Within MEAM (force field), wurtzite CSi ((112̄0) plane strained biaxially by -0.8%) is found to have an energy relative to the unstrained cell of 2.182 meV/atom and a mean in-plane stress, positive in tension of -4.250 GPa.
Within HSEsol, CdS [P6₃/mmc] is found to have a calculated band gap of 1.7 eV. When CdS (phase not stated) is measured, the band gap is 2.42 eV (direct, bulk).
alpha-W (-3% equibiaxial strain in (001), other strain components zero) was studied in PBEsol, where its mean distance to the nearest neighbour equals 2.676 Å, its shortest distance from W to its first shell of neighbours equals 2.676 Å and its longest distance from W to its first shell of neighbours equals 2.676 Å.
Within PBEsol, Al₃As₂N [I4̄m2] is found to have an elastic Debye temperature of 444.3 K.
rock-salt SnTe was studied in PBEsol, where its lattice constant a equals 6.266 Å, its density equals 6.649 g/cm³, its mean distance to the nearest neighbour equals 3.133 Å and its mean distance from Sn to its 6 nearest neighbours equals 3.133 Å. In experiments on it, a = 6.313 Å (fcc, 298 K) and the density is 6.45 g/cm³ (cubic).
hcp Sc [P63/mmc] was studied in PBEsol (remark: without LO-TO splitting), where its top optical phonon equals 236 cm-1. Experiment gives it a highest zone-centre phonon of 230.5 cm⁻¹ (inelastic neutron scattering).
K₄SeTe [P4/mmm] was studied in PBEsol+D3(BJ), where its energy of mixing from K2Te and K2Se in the Fm-3m structure equals 8.643 meV/atom.
Within EAM (force field), AgAl₂Ti [I4̄m2] is found to have a shear modulus (Hill average) of 20.31 GPa, a Young's modulus (Hill average) of 56.26 GPa, an elastic constant C11 of 97.51 GPa, an elastic constant C12 of 76.05 GPa, an elastic constant C13 of 72.95 GPa and an elastic constant C33 of 96.02 GPa.
Within PBE+D3(BJ), Li3As [P63/mmc] is found to have a mean electron mass of 0.29 m_e.
zinc-blende BeSe (ε_[111] = -1.5%, uniaxial) was studied in LDA, where its volume equals 16 Å³/atom.
CsCl-type AuSc was studied in LDA, where its density of states within about 0.2 eV of the Fermi level equals 0.782 states/eV per atom and its mean Fermi velocity equals 5.115 10⁵ m/s.
rock-salt BrNa (under an applied pressure of 4 GPa) was studied in PBEsol, where its hole mass (harmonic mean over directions) equals 0.827 m_e, its shear modulus (Hill average) equals 17.26 GPa, its Young's modulus (Hill average) equals 45.25 GPa, its elastic constant C11 equals 88.32 GPa and its elastic constant C12 equals 15.63 GPa. In experiments on BrNa (Fm-3m) at ambient pressure, the shear modulus is 11.4 GPa and the Young's modulus is 29 GPa. In experiments on BrNa (NaCl type, Fm-3m) at ambient pressure, the C11 is 40.37 GPa (single crystal, 298 K, adiabatic). In experiments on BrNa (cubic, Fm-3m) at ambient pressure, the C12 is 10.01 GPa (single crystal, 300 K).
GeSi [Pmma] ((001) plane strained biaxially by -0.5%) was studied in r²SCAN, where its energy relative to the unstrained cell equals 0.614 meV/atom and its mean in-plane stress, positive in tension equals -0.833 GPa.
Within LDA, TeZn [F4̄3m] is found to have a Poisson's ratio (Hill average) of 0.302, a longitudinal speed of sound in a polycrystal of 3.934 km/s, a transverse speed of sound in a polycrystal of 2.095 km/s and an elastic Debye temperature of 232.4 K. In experiments on TeZn (F-43m), the Poisson's ratio is 0.3 (isotropic average of measured elastic constants), the longitudinal speed of sound is 3.8 km/s (298 K) and the Debye temperature is 225 K (from low-temperature elastic constants, on a single crystal).
SSeZn₂ [P4̄m2] ((001) plane strained biaxially by +4.5%) was studied in PBEsol, where its transverse speed of sound in a polycrystal equals 2.527 km/s and its elastic Debye temperature equals 302.8 K.
Within PBEsol, CaGeLi₂O₄ [I4̄2m] ((001) plane strained biaxially by +1.5%) is found to have a strain normal to the (001) plane of -2.048 %.
tetragonal rutile O₂Sn ((001) plane strained biaxially by +0.75%) was studied in HSE06@PBE, where its calculated band gap equals 2.7 eV. In experiments on unstrained O2Sn (P42/mnm), the band gap is 3.5 eV (approximate).
Within AM05, epsilon-H₂Ti [I4/mmm] (remark: doubtful) is found to have a mean Fermi velocity of 2.411 10⁵ m/s.
Within PBEsol, L12 ScGa3 [Pm-3m] (remark: without LO-TO splitting) is found to have a top optical phonon of 255 cm-1.
Within r2SCAN+D4, 9R Li is found to have a density of states within about 0.2 eV of the Fermi level of 0.457 states/eV per atom and a mean Fermi velocity of 8.531 10⁵ m/s.
cubic perovskite KO₃Ta (under an applied pressure of 6 GPa) was studied in PBEsol, where its lattice constant a equals 3.954 Å, its density equals 7.203 g/cm³, its mean distance to the nearest neighbour equals 2.141 Å, its shortest distance from O to its first shell of neighbours equals 1.977 Å, its longest distance from O to its first shell of neighbours equals 1.977 Å and its change in volume equals -2.727 %. In experiments on KO3Ta (perovskite type, Pm-3m) at ambient pressure, the density is 7.013 g/cm³ (X-ray cell volume). In experiments on KO3Ta (perovskite, Pm-3m) at ambient pressure, a = 3.989 Å.
Li8SeO3 [Pm-3m] was studied in LAK, where its mean electron mass equals 0.61 m_e.
C15 LaPt₂ [Fd3̄m] was studied in SevenNet-0 (machine-learned potential), where its volume equals 20 Å³/atom. In the lab, it shows a volume of 19.58 Å³/atom (diffraction).
Ca₃PbSe₄ [Pm3̄m] was studied in r²SCAN (remark: doubtful: it includes the strain energy of another functional's geometry), where its energy of formation equals -1.9 eV/atom.
antifluorite Li₂Te (under an applied pressure of 4.5 GPa) was studied in PBEsol+D3(BJ), where its volume equals 19 Å³/atom. Experiment gives Li2Te (Fm-3m) at ambient pressure a volume of 22.93 Å³/atom (diffraction).
Within PBEsol, C15 CaPd₂ [Fd3̄m] is found to have a bulk modulus of 109 GPa.
aurostibite (AuSb₂) was studied in PBE, where its density of states within about 0.4 eV of the Fermi level equals 0.430 states/eV per atom.
NiSbS [P213] was studied in PET-OMAD-S (machine-learned potential), where its longitudinal speed of sound in a polycrystal equals 5.145 km/s, its transverse speed of sound in a polycrystal equals 2.884 km/s and its elastic Debye temperature equals 373.3 K. In experiments on it, the Debye temperature is 310 K (calorimetric, low-temperature heat capacity).
sphalerite-type CdSe was studied in PBEsol+D3(BJ), where its mean electron mass equals 0.05 m_e. As measured, CdSe (F-43m) has an electron mass of 0.119 m_e (film, doped, 10.5 nm, 4.2 K, cyclotron resonance).
B4 OZn was studied in PBEsol+D3, where its volume equals 12 Å³/atom. In experiments on OZn (P63mc), the volume is 11.80 Å³/atom (diffraction).
HgS₃Zn₂ [I4̄m2] was studied in PET-OMat-S (machine-learned potential) (remark: doubtful), where its mean lattice thermal conductivity at 300 K equals 2.973 W/(m K), its lattice thermal conductivity across the c axis at 300 K equals 3.667 W/(m K) and its mean lattice thermal conductivity at 300 K with a single isotope of each element equals 3.047 W/(m K).
CaMg₂N₂ [P3̄m1] was studied in r²SCAN, where its hole mass (harmonic mean over directions) equals 0.583 m_e.